Q: What does HSE06 give for ordered MgTe0.25Se0.5S0.25 (P-4m2)?
A: The calculated band gap is 2.86 eV.

Task: estimate the r²SCAN result for the (100) facet of ZnMnFe4O8 (F-43m).
Answer: work function φ 4.74 eV

Q: What does r2SCAN+rVV10 give for the (11-22) facet of SrAl5 (P6/mmm)?
A: The work function φ is 3.87 eV.

Q: What does r2SCAN+rVV10 give for Y3SiN2 (P63/mmc)?
A: The crystallographic density Dx is 5.14 g/cm3, the ΔE vs. competing phases is 159 meV atom⁻¹, the atomisation energy per atom is 6.08 eV per atom and the D(EF) is 0.17 per eV per atom.

Q: What does r2SCAN+U give for Mg4Mo2O9 (C2/c)?
A: The formation energy from the elements is -2.55 eV per atom.

Task: estimate the r²SCAN result for Sn5Se7 (P21/m).
Answer: shear modulus 7 GPa and tensile modulus 17 GPa

Task: estimate the r²SCAN result for LiNi3Ga4 (R-3m).
Answer: volume 12.2 Å³/atom

Q: What does r2SCAN+D4 give for the (101) facet of Zr3N4 (zirconium(IV) nitride) (Pnma)?
A: The γ_surf is 1.89 J/m².

Q: What does r²SCAN give for Ta5Ru3 (Cmmm)?
A: The net spin moment is 0.00 μB per atom.

Task: estimate the r²SCAN result for the (0001) facet of ZrAl4C4 (P-3m1) (remark: on the second side of (0001), next to Al and C).
Answer: kinetic barrier to dissociative adsorption of H2 gas with the r2SCAN meta-GGA 0.796 eV, dissociative chemisorption energy of H2 with fragments on neighbouring sites at the r²SCAN level 0.29 eV and TS energy for H2 bond scission calculated with the r2SCAN meta-GGA 0.80 eV

Task: estimate the r²SCAN result for the (201) facet of Nb3C2 (C2/m).
Answer: work function φ 3.20 eV

Q: What does HSE06 give for grossite calcium dialuminate?
A: The volume is 12.4 Å³/atom.
In the lab, CaAl4O7 (C2/c) shows a volume of 12.32 Å³/atom (diffraction).

Task: estimate the HSE06 result for Ba2SiO4 (Pnma).
Answer: calculated minimum vertical gap between the valence and conduction bands 4.55 eV

Q: What does r²SCAN give for the (131) surface of PaZrCo (Fddd) (no spin)?
A: The work function φ is 3.94 eV.

Q: What does r2SCAN+U+rVV10 give for VBr3 (vanadium(III) bromide) (P-1)?
A: The volume is 27.5 Å³/atom.

Q: What does r²SCAN give for Ca2SiN2 (P42/mbc)?
A: The shear modulus is 56 GPa and the tensile modulus is 139 GPa.